{"formula": "MgBeSe2", "sg": "I-42d", "xc": "r²SCAN+rVV10", "volumetric mass density [g/cm³]": 3.76, "energy above the lowest-energy combination of other phases [meV/atom]": 53, "cohesive energy E_c [eV per atom]": 3.93}
{"formula": "YAuSb", "sg": "F-43m", "case": "(331) surface", "xc": "r²SCAN+rVV10", "specific surface energy [J/m²]": 0.66}
{"formula": "ZrN/HfO₂ (2.3 nm)/SiO₂ (0.7 nm) gate stack with 1 Ti in the cap plane, 3 vacancies in the oxygen plane, 4 vacancies in the contact plane and 2 O in the second plane", "xc": "Our DFT code (LDA)", "gate threshold voltage [V]": -0.108, "log₁₀ of the gate current density J_g [A/cm²]": -4.20, "effective metal work function [eV]": 4.10, "interfacial separation energy [J/m²]": 7.65}
{"formula": "FeIn(BO₃)₂", "sg": "#148", "xc": "r²SCAN+U", "highest magnetic moment on any atom [μB]": 4.08, "magnetisation μ_0M [T]": 0.00, "energy of the lowest non-ferromagnetic order relative to the ferromagnetic state [meV per magnetic atom]": -7}
{"formula": "monoclinic GaAlO3", "sg": "C2/m", "case": "(100) surface", "xc": "r2SCAN", "ionization energy [eV]": 7.10}
{"formula": "Ba4Zn2SiSb3", "sg": "Cm", "case": "(100) surface", "xc": "PET-MAD (on structures that it relaxed, not DFT)", "dissociative adsorption barrier of gas-phase NH₃ (MLIP, on MLIP-relaxed structures) [eV]": 0.45, "activation energy for NH₃* dissociation (ML potential energies and geometries) [eV]": 1.00}
{"formula": "CuScO₂ grown in a hydrogen ambient (10^−1 bar, 580 °C, anion share 1, Cu share 1) with Mg at a doping level of 10^19.6 cm⁻³ and given a post-growth anneal at 450 °C", "xc": "HSE06 with PBEsol spin-orbit and vibrational shifts", "remark": "hydrogen from H2 or its compound with the anion, whichever gives it the lower chemical potential", "acceptor level above the valence band maximum [eV]": 0.256}
{"formula": "CoAlO₃", "sg": "#161", "case": "no spin", "xc": "r2SCAN", "formation enthalpy [eV per atom]": -2.31}
{"formula": "Be/Sb co-doped GaAs (Be: 10^19.12 cm⁻³, Sb: 10^20.3 cm⁻³, growth temperature: 1000 °C, anion share: 0.38)", "xc": "VASP (PBEsol with hybrid band edges)", "remark": "in holes, at the solubility limit", "log10 of the maximum achievable doping in cm⁻³": 20.12}
{"formula": "CsZn₂As₂", "sg": "#139", "xc": "r²SCAN+rVV10", "total magnetic moment per atom [μB/atom]": 0.00}
{"formula": "NaNdTi₂O₆", "sg": "#11", "xc": "r2SCAN", "mean atomic volume [Å³ per atom]": 11.3}
{"formula": "RbAuS", "sg": "#63", "xc": "r²SCAN+rVV10", "total magnetic moment per atom [μB/atom]": 0.00}
{"formula": "AcSBr", "sg": "P63mc", "case": "(10-13) surface", "xc": "r²SCAN+rVV10", "specific surface energy [J/m²]": 0.48}
{"formula": "AcInSi(011) surface", "sg": "#74", "xc": "r2SCAN", "specific surface energy [J/m²]": 0.78}
{"formula": "K₄SiO₄", "sg": "#114", "experimental value": "K4SiO4 (P21/c): volume = 17.59 Å³/atom (diffraction)", "xc": "r2SCAN", "mean atomic volume [Å³ per atom]": 17.2}
{"formula": "0.7-micrometre layer of Al₃InAsP₃ containing 1 × 10¹⁵ dopant atoms per cubic centimetre", "xc": "band-to-band tunnelling in the simulated diode, from HSE06-matched PBE bands", "remark": "an upper limit", "common logarithm of the tunnelling current at the onset of breakdown [A/cm²]": -20}
{"formula": "Ba₂Be₃B₂O₈", "sg": "#155", "xc": "r2SCAN", "total magnetic moment per atom [μB/atom]": 0.00}
{"formula": "gallium-doped Si–20% Ge alloy grown at 600 °C with a dopant concentration of 10^18.8 cm⁻³", "xc": "VASP (PBEsol with hybrid band edges)", "remark": "an upper limit", "base-10 logarithm of the compensating charge per cubic centimeter": 12}
{"formula": "Al2O3: α-Al2O3 with 1 Ga and 1 O added, and 1 Al removed, structure bb6ce8", "xc": "Our DFT code (PBEsol)", "E − E_initial [eV]": -0.38}
{"formula": "Si(HPO₃)₂", "sg": "#147", "xc": "DD-r²SCANH", "calculated energy gap [eV]": 10.57}
{"formula": "NaPbI₃", "sg": "#156", "xc": "HSE06", "calculated energy gap [eV]": 2.17}
{"formula": "Mo₅As₄", "sg": "#87", "xc": "r2SCAN", "total magnetic moment per atom [μB/atom]": 0.00}
{"formula": "Si:Ga (N_Ga = 10^19.6 cm⁻³, T_growth = 900 °C)", "xc": "VASP (PBEsol with hybrid band edges)", "base-10 logarithm of the hole concentration per cm³": 19.60, "acceptor level above the valence band maximum [eV]": 0.0431, "dopant supersaturation [eV]": 0.0594}
{"formula": "CuScSe₂(011̄2) surface", "sg": "#156", "xc": "r²SCAN+rVV10", "ionization potential (semilocal DFT) [eV]": 4.98, "semi-local DFT electron affinity (EA) [eV]": 4.15}
{"formula": "BaLaNi₂C₄(100) surface", "sg": "#38", "case": "no spin", "xc": "r2SCAN", "specific surface energy [J/m²]": 0.84}
{"formula": "Na₂BiTaO₆", "sg": "#146", "xc": "HSE06", "calculated energy gap [eV]": 2.83}
{"formula": "BaCu₂Te₂", "sg": "#62", "case": "point defect Hᵢ", "xc": "r²SCAN, against HSE06's band edges", "donor CTL below the CB minimum [eV]": 1.03, "H_i acceptor level above the VBM [eV]": 0.43, "distance of the deepest charge transition level from the closer band edge [eV]": 0.43}
{"formula": "MoC electrode on the HfO₂/SiO₂ bilayer (1.8 nm/0.4 nm) with 3 N at the O plane and 1 Sc at the cap plane", "xc": "PBE", "interfacial separation energy [J/m²]": 6.90}
{"formula": "SiC: 4H-SiC with 3 C added, in charge state +1, structure 34c78d", "xc": "Our DFT code (PBEsol)", "E − E_initial [eV]": -4.57}
{"formula": "InAlSiSe4", "sg": "I222", "case": "(110) surface", "xc": "DD-RSH-CAM, with the vacuum from r²SCAN", "E_vac − E_VBM (DD-RSH-CAM) [eV]": 5.83, "electron affinity χ calculated with DD-RSH-CAM [eV]": 2.46}
{"formula": "LuNi₄Sn(100) surface", "sg": "#216", "case": "no spin", "xc": "PBE", "specific surface energy [J/m²]": 1.51}
{"formula": "MoSe2, doped with 10^20.32 cm⁻³ Nb, grown at 1100 °C with anion share 0.85", "xc": "Our DFT code (r²SCAN)", "base-10 logarithm of the hole concentration per cm³": 20.32, "acceptor level above the valence band maximum [eV]": 0.0840, "log₁₀ of the solubility C_sol in cm⁻³": 20.93, "dopant supersaturation [eV]": -0.387}